First-principles data

ZnCu<sub>2</sub>SiTe<sub>2</sub>S<sub>2</sub> in C2 was studied in strained cells' levels (r2SCAN, without spin-orbit coupling), where its electrons' deformation potential equals 5.8 eV.
Within r2SCAN+rVV10, SeO2 in P42/mbc is found to have a volume of 14.5 Å³/atom. In the lab, SeO2 (P42/mbc) shows a volume of 14.58 Å³/atom (139 K, diffraction).
Within HSE06, with r2SCAN's spin-orbit correction, LaTeI in Pmmn is found to have a calculated band gap in the photodiode of 2.44 eV.
Al<sub>2</sub>SiS in I-42d was studied in r²SCAN, where its lattice thermal conductivity along a at 300 K by the Boltzmann equation in r2SCAN equals 24.17 W/(m K), its lattice thermal conductivity along b at 300 K by the Boltzmann equation in r2SCAN equals 24.17 W/(m K), its lattice thermal conductivity along c at 300 K by the Boltzmann equation in r2SCAN equals 23.66 W/(m K), its free path beyond which half of the heat is carried at 300 K by the Boltzmann equation in r2SCAN equals 109.8 nm, its mean lattice thermal conductivity with one isotope of each element at 300 K by the Boltzmann equation in r2SCAN equals 24.16 W/(m K) and its share of the heat-carrying phonons' scattering that is by four-phonon collisions at 300 K by the Boltzmann equation in r2SCAN equals 7.7 %.
Within r²SCAN, SrAl2H2 in P-3m1 is found to have a shear modulus of 40 GPa and a Young's modulus of 92 GPa.
Within phonons at Γ and the response to a field (r2SCAN), CuCaAs in P6<sub>3</sub>/mmc is found to have a static permittivity, as AMSET was given it of 20.7 and a polar phonon's effective energy of 26 meV.
Ba2YAlTe5 in Cmc21 was studied in r²SCAN, where its volume equals 36.4 Å³/atom.
Within G0W0 from r2SCAN, HfCd in P4/nmm is found to have a lifetime of electrons at 2 eV by G0W0 of 7.3 fs, an inelastic mean free path of electrons at 2 eV by G0W0 of 3.8 nm, an inelastic mean free path of electrons at 5 eV by G0W0 of 0.7 nm, a lifetime of holes at 2 eV by G0W0 of 4.0 fs and an inelastic mean free path of holes at 2 eV by G0W0 of 1.9 nm.